{"compound": "wolframite-type ScNbO4", "space_group": "P2/c", "system": "+1% uniaxial strain along [001]", "method": "HISS", "computed band gap [eV]": 6.07, "experimental value": "unstrained ScNbO4 (monoclinic wolframite-type, P2/c): band gap 4.8 eV (powder, UV-vis diffuse reflectance)"}
{"compound": "Li2InAsS4", "space_group": "I-42m", "method": "PET-MAD-S 1.6 (machine-learned potential)", "bulk modulus [GPa]": 31}
{"compound": "rhombohedral Ca₃La₂", "space_group": "R-3m, no. 166", "system": "at 8 GPa", "method": "HISS", "volume [Å³ per atom]": 32.9}
{"compound": "NaLi3B2F10", "space_group": "C2/m", "system": "+1% biaxial strain in the (001) plane, other dimensions held", "method": "HISS", "computed smallest direct gap [eV]": 10.81, "energy relative to the unstrained cell [meV/atom]": 0.709, "mean in-plane stress, positive in tension [GPa]": 0.992}
{"compound": "Hf2SnTiO8", "space_group": "Cmm2", "method": "DFT (PBEsol)", "volume [Å³ per atom]": 11.9}
{"compound": "La3NOSeS", "space_group": "Cm", "method": "r2SCAN meta-GGA", "density [g/cm³]": 5.577, "mean distance to the nearest neighbour [Å]": 2.519, "lattice constant a [Å]": 16.04, "lattice constant b [Å]": 4.130, "lattice constant c [Å]": 10.09, "β of the conventional cell [°]": 96.21}
{"compound": "NaAlVO4", "space_group": "I-4", "method": "DFT (PBEsol)", "volume [Å³ per atom]": 14.6}
{"compound": "Ti3LiAl2", "space_group": "Cmmm", "method": "HSE06 hybrid DFT", "computed band gap [eV]": 0.00}
{"compound": "monoclinic titanium aluminide", "space_group": "P2₁/m, no. 11", "method": "HSE06 hybrid DFT", "remark": "doubtful", "mean Fermi velocity [10⁵ m/s]": 2.858}
{"compound": "trigonal NbS₂Se₆W₃", "space_group": "P3m1, no. 156", "method": "HSE06+D3(BJ)", "energy of formation [eV per atom]": -0.79}
{"compound": "tetragonal KMg₄Sb₃", "space_group": "P4/mmm, no. 123", "system": "at 2 GPa", "method": "HSE06 hybrid DFT", "computed smallest direct gap [eV]": 1.357}
{"compound": "orthorhombic MoO₅W", "space_group": "Amm2, no. 38", "method": "DFT (PBEsol)", "bulk modulus [GPa]": 236}
{"compound": "tetragonal AgCd₂InS₄", "space_group": "I-42m, no. 121", "system": "-3% biaxial strain in the (001) plane", "method": "r2SCAN meta-GGA", "remark": "doubtful", "static permittivity": 9.3}
{"compound": "In2Ga2Sb3As", "space_group": "P3m1", "system": "-3% biaxial strain in the (0001) plane", "method": "PET-MAD-S 1.6 (machine-learned potential)", "energy relative to the unstrained cell [meV/atom]": 17.09, "mean in-plane stress, positive in tension [GPa]": -3.106}
{"compound": "NiAs-type titanium arsenide", "system": "+3% shear strain between [11-20] and [1-100]", "method": "HSE12s", "computed band gap [eV]": 0.00}
{"compound": "orthorhombic GeHf₃O₈", "space_group": "Pmmm, no. 47", "method": "vdW-DF-cx", "energy of formation [eV per atom]": -3.27}
{"compound": "cubic InNi₂", "space_group": "Fd-3m, no. 227", "method": "r2SCAN meta-GGA", "remark": "without LO-TO splitting", "top optical phonon [cm⁻¹]": 329}
{"compound": "trigonal HfS₂SnTe₂", "space_group": "P3m1, no. 156", "system": "+1% uniaxial strain along [11-20]", "method": "HSE06+D3(BJ)", "density of states within about 0.2 eV of the Fermi level [states/eV per atom]": 0.109, "energy relative to the unstrained cell [meV/atom]": 0.408, "uniaxial stress, positive in tension [GPa]": 0.668}
{"compound": "B2 MnNi", "space_group": "Pm-3m, no. 221", "system": "+0.8% uniaxial strain along [110]", "method": "MEAM (force field)", "lowest optical phonon at the zone centre (negative if imaginary) [cm⁻¹]": 298.2}
{"compound": "trigonal Ge₂InTe₃", "space_group": "P-3m1, no. 164", "system": "on the lattice of InSn2Te3", "method": "mBEEF", "density of states within about 0.2 eV of the Fermi level [states/eV per atom]": 0.441}
{"compound": "tetragonal Ge₂NbTiY₂", "space_group": "P-4m2, no. 115", "method": "r2SCAN meta-GGA", "volume [Å³ per atom]": 21.1}
{"compound": "Sr2MnO3", "space_group": "Immm", "method": "PET-OMat-S (machine-learned potential)", "bulk modulus [GPa]": 86}
{"compound": "hexagonal N₃RuTiW", "space_group": "P-6, no. 174", "method": "r2SCAN meta-GGA", "density of states within about 0.2 eV of the Fermi level [states/eV per atom]": 0.451, "Drude plasma energy (mean over directions) [eV]": 3.599, "Drude plasma energy (in the basal plane) [eV]": 3.050, "Drude plasma energy (along c) [eV]": 4.501, "resistivity times mean free path, ρλ (mean over directions) [10⁻¹⁶ Ω m²]": 13.61, "resistivity times mean free path, ρλ (in the basal plane) [10⁻¹⁶ Ω m²]": 21.20}
{"compound": "tetragonal Mg₄PbSeTe₄", "space_group": "I4/mmm, no. 139", "method": "HISS", "computed band gap [eV]": 1.14}
{"compound": "tetragonal Br₂Cl₄Rb₂Ti", "space_group": "I4/mmm, no. 139", "method": "MS1", "remark": "doubtful", "hole mass (harmonic mean over directions) [m_e]": 1.602}
{"compound": "tetragonal LaN₂W", "space_group": "P4/mmm, no. 123", "method": "HSEsol+SOC", "density of states within about 0.2 eV of the Fermi level [states/eV per atom]": 0.283, "mean Fermi velocity [10⁵ m/s]": 7.596}
{"compound": "tetragonal AlAsB₂P₂", "space_group": "I-4m2, no. 119", "system": "+2% biaxial strain in the (001) plane", "method": "r2SCAN-L", "energy relative to the unstrained cell [meV/atom]": 8.524, "mean in-plane stress, positive in tension [GPa]": 4.505}
{"compound": "tetragonal Co₃Ir₃MoTi", "space_group": "P-4m2, no. 115", "method": "DFT-LDA", "density of states within about 0.2 eV of the Fermi level [states/eV per atom]": 0.705}
{"compound": "tetragonal C₃Ge₂Si₅", "space_group": "I-4m2, no. 119", "method": "optB88-vdW", "computed band gap [eV]": 0.00}
{"compound": "orthorhombic N₃Sc₂Y", "space_group": "Immm, no. 71", "method": "PET-OMAD-S (machine-learned potential)", "energy of formation [eV per atom]": -1.97}
{"compound": "orthorhombic ordered CsZnAs₀.₇₅P₀.₂₅", "space_group": "Imm2, no. 44", "method": "HSE06 hybrid DFT", "mean distance from As to its 3 nearest neighbours [Å]": 2.465}
{"compound": "rhombohedral ordered ScSi₀.₅Ge₀.₅S₃", "space_group": "R3, no. 146", "method": "DFT-LDA", "computed band gap [eV]": 1.11}